Simulation summary

DFT-HSE06 gives Rb2ZnCl2Br2 [I4/mmm] (remark: doubtful: it includes the strain energy of another functional's geometry) a formation energy from the elements of -1.64 eV per atom.
DFT-r2SCAN predicts that Cu₇PtAu [Imm2] (biaxial ε∥ = +1.6%, (100) plane) has a longest Au bond length in the first coordination shell of 2.712 Å and a (100) out-of-plane strain of -1.565 %.
DFT-r2SCAN gives gamma′-TaCo₃ (under uniaxial strain of -1.5% in the [111] direction) a DOS near EF (about ±0.2 eV) of 0.710 states/eV per atom, a Fermi velocity averaged over the Fermi surface of 2.964 10⁵ m/s, a strain energy of 3.977 meV per atom and a uniaxial stress σ (positive in tension) of -7.143 GPa.
r2SCAN+SOC gives Ti₃Sn [Pm-3m] (remark: doubtful) a Fermi velocity averaged over the Fermi surface of 1.856 10⁵ m/s.
TASK gives C₄F₆ [R-3m] (at 3 GPa) (remark: doubtful) an electron band mass of 4.72 m₀.
DFT-PBEsol predicts that CoPt₂Ni₉ [P4/mmm] has a DOS near EF (about ±0.4 eV) of 1.448 states/eV per atom, a degree of spin polarisation around EF of -56.60 % and a highest spin moment of any atom of 1.790 μB.
PET-OMAD-S (machine-learned potential) gives 33R-SiC [R3m] (at 4 GPa) a V/N of 10.2 A^3/atom. In the lab, SiC (P3m1) at ambient pressure shows a volume of 10.33 Å³/atom (diffraction).
PET-OMat-S (machine-learned potential) predicts that TiFeB2 [P21/c] has a V/N of 9.2 A^3/atom.
SevenNet-0 (machine-learned potential) predicts that Ti3SiO [Pm-3m] has a longitudinal wave speed cL in a polycrystal of 6.051 km/s, a transverse acoustic velocity vT in polycrystalline form of 3.292 km/s and an elastic Debye temperature θD of 466.5 K.
DFT-HSE06 gives GePtS₂Te₂ [P-3m1] (fixed GeSnS₂Te₂ cell) a DOS near EF (about ±0.2 eV) of 0.190 states/eV per atom.
RPA@r2SCAN gives Zr₂BC [Cmcm] a formation energy from the elements of -0.89 eV per atom.
AM05 predicts that CdZrF₆ [P-31c] (biaxial ε∥ = -1.5%, (0001) plane) has a theoretical smallest valence-to-conduction band gap at the same k-point of 6.003 eV.
DFT-PBEsol predicts that Nb7C2N5 [Immm] (Immm order with 43% unlike pairs) has a formation energy from the elements of -1.06 eV per atom.
DFT-r2SCAN gives Na₂ScInCl₆ [R3] (R3 ordered phase, 50% dissimilar pairs) a directionally averaged hole effective mass (harmonic mean) of 3.137 m₀.
DFT-r2SCAN gives WCo₃ [R-3m] a V/N of 11.4 A^3/atom. In experiments on WCo3 (P63/mmc), the volume is 11.69 Å³/atom (diffraction).
RPA@r2SCAN gives RhAsS [Pmn2₁] a formation energy from the elements of -0.73 eV per atom.
HSE06+D3(BJ) gives C22H19NOSe [P1] (at 1 GPa) a theoretical electronic band gap of 3.04 eV.
WC predicts that Fe3Pt2Ni3 [P-4m2] has a net magnetic moment μ of 1.41 μB/atom.
optB88-vdW predicts that Cd₂BO₃F [R-3c] (remark: doubtful: it includes the strain energy of another functional's geometry) has a formation energy from the elements of -1.87 eV per atom.
PBEsol+DMFT predicts that PdNi₆Si₄ [P3m1] has a maximum dynamically screened moment of a d shell in the paramagnetic state of 0.115 μB, a highest instantaneous on-site magnetic moment of the d electrons of 1.004 μB and a ratio of the quasiparticle effective mass to the band mass of 1.297.
PBEsol+D3(BJ) gives CsK5P2 [P3m1] (on the lattice of RbK5P2) (remark: doubtful) a directionally averaged hole effective mass (harmonic mean) of 1.792 m₀.
WC gives InAl5As4P2 [P3m1] a 50th-percentile optical transition energy of 4.223 eV.
DFT-r2SCAN predicts that tetragonal LaVO₄ (under uniaxial strain of -2% in the [100] direction) (remark: doubtful) has a directionally averaged hole effective mass (harmonic mean) of 1.490 m₀.
DFT-HSE06 predicts that Nb₁₁Ta [Cmmm] (at 6 GPa) has a V/N of 17.3 A^3/atom.